Simulation summary

| compound | symmetry | system | method | remark | result | observed |
|---|---|---|---|---|---|---|
| FeNiB2 | Amm2, No. 38 | - | PET-OMat-S (machine-learned potential) | - | cell volume per atom 8 Å³/atom | - |
| Ba2ZrTiO6 | P4/mmm, No. 123 | +4.5% [001] uniaxial strain | DFT-LDA | doubtful | electron effective mass m* 0.66 mₑ | - |
| TaGe | F-43m, No. 216 | - | GGA-PBE | without LO-TO splitting | highest phonon wavenumber at q = 0 (without LO–TO splitting) 235 cm-1 | - |
| TaWTe4 | P-6m2, No. 187 | -1% biaxial strain parallel to (0001) | rev-vdW-DF2 | - | unit cell dimension a 3.568 angstrom; unit cell dimension c 14.04 angstrom; volumetric mass density 9.387 g/cc; mean nearest-neighbour distance 2.764 angstrom; min. W–1NN distance 2.743 angstrom; largest W–ligand distance in the first coordination shell 2.743 angstrom | - |
| YAgSTe | Pmm2, No. 25 | - | DFT-LDA | doubtful: the gap is so narrow that the bands may be crossed or inverted | computed band gap E_g 0.1 eV | - |
| KLaSn2O6 | P4/mmm, No. 123 | - | PBE+D3(BJ) | - | computed band gap E_g 1.9 eV | - |
| Mo2Pd2NiSi4 | P3m1 | - | GGA-PBE | - | electronic density of states near the Fermi level (within about 0.2 eV) 0.491 states/eV per atom | - |
| Pt | - | - | LAK | - | cell volume per atom 16 Å³/atom | volume 15.08 Å³/atom (diffraction) |
| Li2NbBiO6 | R-3 | - | PET-MAD-S 1.6 (machine-learned potential) | - | minimum optical phonon frequency ω_min at the Γ point (imaginary modes negative) 104.3 cm-1 | - |
| In2GaAlO6 | Cm | - | PBE+D3(BJ) | doubtful: it includes the strain energy of another functional's geometry | formation energy per atom -1.9 eV atom⁻¹ | - |
| InB7N8 | Amm2, No. 38 | P = 1 GPa | GFN1-xTB (tight binding) | - | computed E_g (direct) 0.670 eV | - |
| Sr2MgMoO6 | Fm-3m, No. 225 | - | GGA-PBE | - | cell volume per atom 13 Å³/atom | Sr2MgMoO6 (P-1): volume 12.27 Å³/atom (diffraction) |